First-principles data

In experiments on Mo (Im-3m), the product of resistivity and mean free path is 7.7 10⁻¹⁶ Ω m² (film, 295 K, by Fuchs' model, Fuchs-Sondheimer fit of resistivity against thickness). In experiments on unstrained Mo (Im-3m), the plasma energy is 7.5 eV.
Q: What does vdW-DF-cx give for Mo (molybdenum) (biaxially strained by -1.6% in the (110) plane)?
A: The N(E) within ~0.2 eV of EF is 0.635 states/eV per atom, the mean magnitude of the group velocity on the Fermi surface is 8.035 10⁵ m/s, the isotropically averaged Drude plasma energy is 8.990 eV, the ρ × λ (directional average) is 5.729 10⁻¹⁶ Ω m², the energy difference ΔE with respect to the unstrained lattice is 13.19 meV per atom and the average in-plane stress (tensile positive) is -8.299 GPa.

Q: What does PET-OMAD-S (machine-learned potential) give for Mo2RuAg (P4mm)?
A: The modulus of rigidity (Hill average) is 21.06 GPa, the isotropic Young's modulus in the Voigt–Reuss–Hill (VRH) scheme is 61.05 GPa, the c11 is 247.2 GPa, the c12 is 229.9 GPa, the c13 is 184.6 GPa and the c33 is 194.0 GPa.